Compound & Symmetry & System & Functional & Volume [Å³/atom] & measured \\
\hline
Rb2SnF6 & Fm-3m & - & r2SCAN & 18.5 & - \\
TiO(SO$_4$) & No. 62 & - & r2SCAN & 13.7 & volume = 12.95 Å³/atom (298 K, diffraction) \\
K$_3$BaSbTe & No. 187 & - & r2SCAN+rVV10 & 37.5 & - \\
Ti2SnB2 & P-6m2 & - & PBEsol & 12.6 & - \\
K$_2$ZnGeSe$_4$ & No. 82 & - & r2SCAN+rVV10 & 28.0 & - \\
Ge$_7$SiAs$_8$Se$_8$ & No. 43 & - & r2SCAN+rVV10 & 25.9 & - \\
ZrTc2 & I4/mmm & - & r2SCAN & 16.6 & ZrTc2 (P63/mmc): volume = 17.01 Å³/atom (diffraction) \\
Hf$_3$PdPt$_2$Sn$_3$ & No. 156 & - & r2SCAN+rVV10 & 21.0 & - \\
MoReGa$_5$Ge & No. 65 & - & r2SCAN & 18.8 & - \\
TiP & P-6m2 & - & r2SCAN & 15.8 & - \\
Ag$_2$MgGeSe$_4$ & No. 121 & - & r2SCAN & 25.9 & - \\
ScMoCN & P63mc & - & r2SCAN & 10.6 & - \\
Cs$_2$LaYS$_4$ & No. 166 & - & r2SCAN & 31.0 & - \\
Na$_2$ZrS$_3$ & No. 12 & - & r2SCAN+rVV10 & 20.7 & - \\
In$_3$AsSe$_3$ & No. 160 & - & r2SCAN & 29.2 & - \\
NaSbN$_2$ & No. 166 & - & r2SCAN & 12.5 & - \\
Rb$_2$CN$_2$ & No. 12 & - & r2SCAN+rVV10 & 20.1 & - \\
demicheleite-(I) (BiSI) & No. 62 & - & r2SCAN+D4 & 31.4 & volume = 29.62 Å³/atom (diffraction) \\
NaSb & P4/mmm & - & r2SCAN & 25.6 & NaSb (P21/c): volume = 29.80 Å³/atom (diffraction) \\
Cr3TiN4 & Pm-3m & - & r2SCAN & 9.1 & - \\
Sc$_2$MoO$_6$ & No. 146 & - & r2SCAN+rVV10 & 12.5 & - \\
Cu2HgSiTe4 & Pmm2 & - & r2SCAN+rVV10 & 27.7 & - \\
LiAg$_6$In & No. 225 & - & PBEsol & 16.9 & - \\
CsCd$_2$ & No. 64 & nonmagnetic calculation & r2SCAN & 39.7 & - \\